Computed values

## Mn8Ti5 (Cm)
r2SCAN results
magnetic moment per atom: 0.17 μB per atom

## CoSi (C2/m)
r2SCAN results
bulk modulus B_0: 214 GPa
measured: CoSi (P213): bulk modulus 207 GPa

## RuNi2Mg2Li3O8 (Cmm2)
r²SCANh results
largest atomic magnetic moment: 1.63 Bohr magnetons
μ_0M: 0.00 T
energy by which FM order is favored over the best competing order: -58 meV per magnetic atom

## Zn3Be3P4 (Pm)
r2SCAN results
modulus of rigidity (G): 49 GPa
Young's modulus: 122 GPa

## Sc2V5Fe4Ni2Sb7 (I-4m2), (001) surface
PBEsol results
surface energy: 0.81 J/m2

## Ni2Sb2Se5 (I4/mmm)
r²SCAN+rVV10 results
remark: the magnetic order is undecided
largest atomic magnetic moment: 0.71 Bohr magnetons
μ_0M: 0.00 T
absolute spin polarisation at the Fermi level: 0.00 %
energy by which FM order is favored over the best competing order: 0.0 meV per magnetic atom

## Nb12CrO8 (P4/mmm)
r2SCAN results
cell volume per atom: 13.8 A^3/atom

## TiTa7Fe4Ir6Sn8 (Pmm2)
r2SCAN results
bulk modulus B_0: 180 GPa

## BeCo2 (Pnma)
r2SCAN results
computed energy band gap: 0.00 eV

## TiCrO4 (Pna2_1)
r²SCAN+U results
modulus of rigidity (G): 105 GPa
Young's modulus: 274 GPa

## Be2Cu2GeO5 (Cmc2_1)
r2SCAN results
formation enthalpy: -1.65 eV per atom

## MoV2O4 (P4_122)
a test of r²SCAN+U's magnetic order (no splitting calculated) results
remark: not an altermagnet
HSE06 mean altermagnetic band splitting: 0.000 eV

## VFe2O5 (C2/c)
r²SCAN+U results
computed minimum direct band gap: 1.12 eV

## Th3P2N2 (R-3m)
HSE06 results
computed energy band gap: 1.43 eV

## TaCN3 (P-6m2)
r²SCAN+rVV10 results
cell volume per atom: 13.3 A^3/atom

## Al8Co4Sc (I4/mmm)
r2SCAN results
remark: the magnetic order is undecided
magnetic moment per atom: 0.00 μB per atom

## ZrGa2AgO6 (P2/m)
r2SCAN results
formation enthalpy: -2.06 eV per atom

## IrBiYSe5 (P2_1/m)
r²SCAN+rVV10 results
formation enthalpy: -0.92 eV per atom

## Ru2Mn6C (I4/mmm)
r2SCAN results
modulus of rigidity (G): 89 GPa
Young's modulus: 220 GPa

## NbTi2O5 (C2)
r²SCAN+U results
mass per unit volume: 4.89 g/cm^3
energy above the convex hull of competing phases: 69 meV/atom

## Mn2SrGe (Pna2_1)
r2SCAN results
cell volume per atom: 22.1 A^3/atom

## Al3Mn4Si5 (P4mm)
r2SCAN results
mass per unit volume: 4.43 g/cm^3
energy above the convex hull of competing phases: 80 meV/atom
atomization energy per atom: 4.14 eV per atom
electronic density of states at the Fermi level N(E_F): 0.40 per eV per atom

## MgLaSi2 (P-3m1)
r2SCAN results
modulus of rigidity (G): 34 GPa
Young's modulus: 86 GPa

## rock salt silver bromide (Fm-3m), (100) surface plane
r2SCAN results
IP: 5.65 eV
measured: AgBr (Fm-3m): ionisation energy 6 eV (photoemission threshold)